DFT results

With PBEsol, we obtain for ordered Hg$_{0.375}$Zn$_{0.625}$S (space group P3m1) (remark: doubtful) a mean lattice thermal conductivity at 300 K of 1.662 W/(m K) and a lattice thermal conductivity along the c axis at 300 K of 0.674 W/(m K).
With r²SCAN, we obtain for SrCdC$_2$N$_4$ (space group P2/m) a mean lattice thermal conductivity at 300 K of 2.987 W/(m K) and a mean lattice thermal conductivity at 300 K with a single isotope of each element of 2.992 W/(m K).
With r²SCAN, we obtain for Ga$_3$P$_2$Sb (space group I$\bar{4}$m2) (under biaxial strain of +0.8% in the (001) plane) a mean lattice thermal conductivity at 300 K of 27.52 W/(m K), a lattice thermal conductivity across the c axis at 300 K of 31.41 W/(m K) and a mean lattice thermal conductivity at 300 K with a single isotope of each element of 28.55 W/(m K).
Calculations on TaMnCoAl (space group F$\bar{4}$3m) (4.5 GPa) with PET-OMat-S+D3(BJ) (machine-learned potential) yield a mean lattice thermal conductivity at 300 K of 33.73 W/(m K) and a mean lattice thermal conductivity at 300 K with a single isotope of each element of 33.73 W/(m K).
With PBEsol, we obtain for Hg$_4$SSe$_2$Te (space group Amm2) (remark: doubtful: two programs disagree under PBEsol; metallic, and in good metals electrons carry most of the heat; the lattice part leaves out scattering by electrons, so may be too high) a mean lattice thermal conductivity at 300 K of 0.533 W/(m K) and a mean lattice thermal conductivity at 300 K with a single isotope of each element of 0.533 W/(m K).
With PBEsol, we obtain for SrCu$_2$O$_2$ (space group I4$_1$/amd) a mean lattice thermal conductivity at 300 K of 2.239 W/(m K), a lattice thermal conductivity across the c axis at 300 K of 2.137 W/(m K), a lattice thermal conductivity along the c axis at 300 K of 2.442 W/(m K) and a mean lattice thermal conductivity at 300 K with a single isotope of each element of 2.246 W/(m K).
With PET-OMAD-S (machine-learned potential), we obtain for ordered In$_{0.5}$Ga$_{0.5}$N (space group P3m1) (6 GPa) a mean lattice thermal conductivity at 300 K of 77.04 W/(m K), a lattice thermal conductivity across the c axis at 300 K of 82.71 W/(m K), a lattice thermal conductivity along the c axis at 300 K of 65.70 W/(m K) and a mean lattice thermal conductivity at 300 K with a single isotope of each element of 80.78 W/(m K).
In experiments on unstrained BeO (P63mc), the thermal conductivity is 2.1 W/(cm K) (ceramic, 98% BeO) and the thermal conductivity is 240 W/(m K) (298 K). In experiments on unstrained BeO (bromellite, P63mc), the thermal conductivity is 370 W/(m K) (in the basal plane). With PET-OMAD-S+D3(BJ) (machine-learned potential), we obtain for wurtzite beryllium oxide (under biaxial strain of +2% in the (10$\bar{1}$0) plane) a mean lattice thermal conductivity at 300 K of 310.6 W/(m K), a lattice thermal conductivity across the c axis at 300 K of 317.1 W/(m K), a lattice thermal conductivity along the c axis at 300 K of 297.7 W/(m K) and a mean lattice thermal conductivity at 300 K with a single isotope of each element of 317.0 W/(m K).
Experimentally, Sr0.5Ca0.5F2 (alloy, Fm-3m) has a thermal conductivity of 3.38 W/(m K) (295 K). Calculations on ordered Sr$_{0.5}$Ca$_{0.5}$F$_2$ (space group P4/mmm) ((1+1) SL) with PBEsol yield a mean lattice thermal conductivity at 300 K of 4.682 W/(m K), a lattice thermal conductivity across the c axis at 300 K of 5.121 W/(m K), a lattice thermal conductivity along the c axis at 300 K of 3.804 W/(m K) and a mean lattice thermal conductivity at 300 K with a single isotope of each element of 4.689 W/(m K).
With PET-OMat-S (machine-learned potential), we obtain for half-Heusler HfPtGe (10 GPa) a mean lattice thermal conductivity at 300 K of 18.47 W/(m K) and a mean lattice thermal conductivity at 300 K with a single isotope of each element of 18.86 W/(m K).
With PET-MAD-S 1.6 (machine-learned potential), we obtain for Al$_6$P$_5$As (space group C222) (+2.4% axial strain in the [010] direction) a mean lattice thermal conductivity at 300 K of 49.85 W/(m K) and a mean lattice thermal conductivity at 300 K with a single isotope of each element of 49.85 W/(m K).
With PET-OMat-S (machine-learned potential), we obtain for Rb$_2$Mg$_2$AsBi (space group P4mm) (remark: doubtful) a mean lattice thermal conductivity at 300 K of 1.354 W/(m K), a lattice thermal conductivity across the c axis at 300 K of 1.743 W/(m K), a lattice thermal conductivity along the c axis at 300 K of 0.577 W/(m K) and a mean lattice thermal conductivity at 300 K with a single isotope of each element of 1.365 W/(m K).